| crystal | symmetry | case | theory | remark | result | measured |
|---|---|---|---|---|---|---|
| AlIn5As6 | Cm | (010) surface, 12.7 Å film | PBE | - | ionization potential 4.92 eV | - |
| Sr2FeH6 | Fm-3m | neutral missing Fe atom (v_Fe), 36-atom cell | PBE | - | total spin moment per cell 2.001 μ_B; highest spin moment of any atom 0.736 μ_B | - |
| Co4GeSi3 | R3 | substitutional Ru on the Co site (Ru_Co) (next to 6 Co, 1 Ge and 6 Si), 1 in 16 | PBEsol | - | calculated energy gap between occupied and unoccupied states 0.000 eV | - |
| GaAl3O6 | R-3 | (11-20) surface, 4.8 Å film | PBEsol | - | ionization potential 6.93 eV | - |
| K2GeF6 | P-3 | neutral F interstitial, 27-atom cell, from the pure elements | revTPSS | doubtful: it includes the strain energy of another functional's geometry | energy of formation 1.31 eV | - |
| orthorhombic germanium monosulfide | - | 2D form, 3 layers | rev-vdW-DF2 | - | ionization potential 5.11 eV | GeS (orthorhombic (GeS-type, Pnma)): ionisation energy 5.7 eV (photoemission) |
| TiSi | Cmmm | (100) surface, 3.6 Å film | LDA | - | D(E) averaged from about 0.2 eV below to about 0.2 eV above E_F 1.221 states/eV per atom | - |
| magnesium silver antimonide (MgAgSb) | F-43m | (110) surface, 9.2 Å film | r2SCAN | doubtful: it includes the strain energy of another functional's geometry | surface energy γ 0.67 J/m² | - |
| RbYCdAs2 | Cmc21 | - | PBEsol | - | lattice parameter a 4.133 Å; unit-cell parameter b 14.98 Å; unit-cell edge length c 8.619 Å; ρ 5.434 g/cc; mean NN distance 2.885 Å; Rb–neighbour distance averaged over the 17 closest atoms 3.759 Å | - |
| ferroelectric LN | - | substitutional Pb on the Li site (Pb_Li), 1 in 8 | PBE | - | substitution energy E_sub 4.37 eV | - |
| MnP-type nickel germanide | - | (010) surface, 5.2 Å film | PBE | - | WF 4.45 eV | - |
| tungsten digermanide (WGe2) | I4/mmm | (001) surface, 16.4 Å film | PBEsol | - | surface energy γ 1.85 J/m² | - |